First-principles data

crystal; space group; case; measured; functional; remark; result
B8N7As; Fmm2; -; -; PET-MAD-S 1.6 (machine-learned potential); doubtful: it includes the strain energy of another functional's geometry; formation energy -0.8 eV per atom
rock-salt titanium nitride; Fm-3m; -0.75% biaxial strain in the (001) plane; unstrained TiN (Fm-3m): volume 9.51 Å³/atom (diffraction); PET-OMAD-S (machine-learned potential); -; volume 9 Å³ per atom
SnP2; Pa-3; -; -; MACE-MPA-0 (machine-learned potential); -; "shear modulus (Hill average) 35.85 GPa; Young's modulus (Hill average) 88.97 GPa; elastic constant C11 112.9 GPa; elastic constant C12 29.36 GPa; elastic constant C44 32.37 GPa; Poisson's ratio (Hill average) 0.241"
Zn5S3Te2; R3m; -; -; DFT-PBE; without LO-TO splitting; highest zone-center phonon 315 cm⁻¹
Al2 Ni1; P-3m1; -; -; revPBE; -; volume 14 Å³ per atom
Ca2 O6 S1 Se1; Pmn2_1; -; -; DFT-PBE; -; calculated band gap 4.2 eV
Co3 Pd1; Imm2; -; -; PET-OMat-S (machine-learned potential); -; volume 12 Å³ per atom
wurtzite indium antimonide; P6_3mc; -; InSb (zincblende, F-43m): bulk modulus 47.4 GPa; DFT-PBE; -; bulk modulus 36 GPa
Al1 As1 Cu1 I1; R3m; -; -; PBE+D3; -; formation energy 0.0 eV per atom
As1 H3 Mg3; Pm-3m; -; -; DFT-HSE06; -; calculated smallest direct gap 3.131 eV
Mg2 S1 Se1; P4/mmm; +1.5% uniaxial strain along [110], other dimensions held; -; MACE-MPA-0 (machine-learned potential); without LO-TO splitting; highest zone-center phonon 253 cm⁻¹
TiSi3O8; P-4; -; -; DFT-PBE; -; volume 18 Å³ per atom
Ag1 Bi1 O12 V4; P-1; +3% uniaxial strain along [010], other dimensions held; -; DFT-PBE; -; "mean distance to the nearest neighbour 1.800 Å; shortest distance from V to its first shell of neighbours 1.631 Å; longest distance from V to its first shell of neighbours 2.012 Å"
Al10 Ti1 W1; P312; -; -; rSCAN; -; volume 15 Å³ per atom
Ga1 Lu1 O3; R3; -; -; DFT-PBEsol; doubtful; hole mass (harmonic mean over directions) 2.797 m_e
CdMgC2S6; R-3; -; -; DFT-r2SCAN; -; hole mass (harmonic mean over directions) 1.130 m_e